crystal & symmetry & system & theory & remark & result & observed \\
\hline
ordered Mg0.4Cd0.4Hg0.2S & Cm, no. 8 & - & HISS & - & calculated band-gap energy 2.77 eV & - \\
(10-10)-oriented MgCd2Se3 surface & P-3m1, no. 164 & 13.7 Å film & HSEsol & - & calculated band-gap energy 1.31 eV & - \\
CaFe2Si2 & I4/mmm, no. 139 & Al at the Si position, 1 in 10 & HSE06 & - & electronic density of states near the Fermi level (within about 0.4 eV) 0.347 states/eV per atom; degree of spin polarisation around EF 6.13 %; net spin magnetisation per cell 25.03 Bohr magnetons; largest local magnetic moment (spin contribution) 2.896 Bohr magnetons & - \\
CrRh2 & - & slab model of the (001) surface, about 11 Å thick & PBEsol & - & electronic density of states near the Fermi level (within about 0.2 eV) 1.168 states/eV per atom; degree of spin polarisation around EF 39.36 %; largest local magnetic moment (spin contribution) 2.679 Bohr magnetons & - \\
ScNi2Si & P6_3/mmc, no. 194 & neutral Ni-on-Si antisite, 32-atom cell & BEEF-vdW & - & electronic density of states near the Fermi level (within about 0.4 eV) 0.603 states/eV per atom & - \\
LaCuZnGa2 & I-4m2 & (100) surface, 6.4 Å film & r2SCAN & - & avg. NN distance rNN 2.612 angstrom; extent of the slab's atomic coordinates along the surface normal 4.456 angstrom; shortest interatomic distance 2.412 angstrom & - \\
Mn3Fe3Ga2 & Pmmm, no. 47 & neutral vacancy on the Fe sublattice (site 2 of 3), 32-atom cell & PBEsol & - & average outward displacement of the defect's nearest neighbors -0.023 angstrom; largest displacement of a host atom 0.078 angstrom & - \\
TaSnS4 & C2/m, no. 12 & two-dimensional (2D) nanosheet, 1 layer & rVV10 & - & formation energy -0.70 eV atom⁻¹ & - \\
(10-10)-oriented Ta2Mn3Si surface & P6_3/mmc, no. 194 & 12.5 Å film & PBEsol & - & surface formation energy 3.43 J m⁻² & - \\
Mg6PtIn2 & P31m, no. 157 & Ga at the In position, 1 in 12 & PET-OMAD-S (machine-learned potential) & - & energy of substitution 0.01 eV & - \\
InAl5P5Sb & Cm, no. 8 & neutral Sb-on-Al antisite (site 4 of 5), 36-atom cell, from the pure elements & PBEsol & - & defect formation energy 2.13 eV & - \\
(101)-oriented TiTaSi surface & P4/nmm, no. 129 & 9.6 Å film & r2SCAN & - & electron work function 3.33 eV & - \\
BaCu2Ga5 & Immm & (010) surface, 17.7 Å film & r2SCAN & - & surface formation energy 0.92 J m⁻² & - \\
CoPt2Ni & Pmm2, no. 25 & neutral vacancy on the Co sublattice, 32-atom cell, from the pure elements & PET-OMat-S (machine-learned potential) & - & defect formation energy 1.33 eV & - \\
TaNbCN & P3m1 & F substituting for N, 25% F & r2SCAN & - & electronic density of states near the Fermi level (within about 0.4 eV) 0.384 states/eV per atom & - \\
V2Pd5 & C2/c, no. 15 & - & HISS & - & total magnetic moment per atom 0.82 μ_B/atom & - \\
Pd2InO4 & I4_1/a, no. 88 & neutral vacancy on the In sublattice, 28-atom cell, from the pure elements & mBEEF & doubtful: it includes the strain energy of another functional's geometry & defect formation energy 7.55 eV & - \\
Ta5Nb4Ru & P4/mmm, no. 123 & - & r2SCAN+SOC & - & electronic density of states near the Fermi level (within about 0.2 eV) 1.045 states/eV per atom & - \\
(001)-oriented RhAs2 surface & P2_1/c, no. 14 & 5.6 Å film & MS2 & doubtful: it includes the strain energy of another functional's geometry & surface formation energy 1.21 J m⁻² & - \\
AuAg12Sn3 & Amm2 & neutral Ag vacancy (site 6 of 7), 32-atom cell & r2SCAN & - & average outward displacement of the defect's nearest neighbors -0.040 angstrom; largest displacement of a host atom 0.098 angstrom & - \\
(010)-oriented AuAg3 surface & C2/m, no. 12 & 7.2 Å film & r2SCAN & - & surface formation energy 1.08 J m⁻² & - \\
Nb5Ru6Pt & Immm, no. 71 & - & OFR2 & - & electronic density of states near the Fermi level (within about 0.4 eV) 0.740 states/eV per atom & - \\
PbO & Pnma, no. 62 & two-dimensional (2D) nanosheet, 4 layers & r2SCAN+rVV10 & - & valence band maximum below the vacuum level 4.79 eV & - \\
(100)-oriented LaNiSiN surface & P4/nmm, no. 129 & 5.7 Å film & r2SCAN+rVV10 & - & surface formation energy 1.87 J m⁻² & - \\
VNi12Sb3 & P4/mmm, no. 123 & - & MACE-MPA-0 (machine-learned potential) & - & G_VRH 72.24 GPa; Hill-averaged Young's modulus 189.7 GPa; c11 257.4 GPa; c12 128.2 GPa; c13 127.3 GPa; c33 239.3 GPa & - \\
Pt3Bi2Se2 & I2_13, no. 199 & Br at the Se position, 1 in 8 & HSE06 & - & energy of substitution 0.83 eV & - \\
SrRhZnIn & R3m & neutral In-on-Zn antisite, 32-atom cell, from the pure elements & SOGGA11 & doubtful: it includes the strain energy of another functional's geometry & defect formation energy 0.16 eV & - \\
Au4In3Sb & Pmm2, no. 25 & Hg at the Au position (next to 2 Au, 3 In and 4 Sb), 6.25% Hg & r2SCAN & - & lattice constant a 3.941 angstrom; length of lattice vector b 4.136 angstrom; lattice parameter c 10.71 angstrom; average bond length at the dopant site (9 nearest neighbors) 3.084 angstrom; relative change in mean atomic volume 1.414 % & - \\
NaAlH4 & I4_1/a, no. 88 & - & HSE06 & - & mean atomic volume 11.4 Å³ per atom & volume 11.92 Å³/atom (diffraction) \\
ordered Mg0.75Cd0.25Se & P-43m, no. 215 & Sb at the Se position, 1 in 16 & PBEsol & - & net spin magnetisation per cell 1 Bohr magnetons; largest local magnetic moment (spin contribution) 0.293 Bohr magnetons & - \\
Hf2CoAu & P21/m & - & PBEsol & - & mean atomic volume 17.4 Å³ per atom & - \\
beta-BiNbO4 & - & Si at the O position (site 6 of 8), 1 in 16 & r2SCAN & doubtful & calculated maximum bandgap in the neighbourhood of the Fermi energy 1.100 eV & BiNbO4 (P-1): optical gap 3.36 eV (at an unstated temperature, by diffuse reflectance, on a polycrystal) \\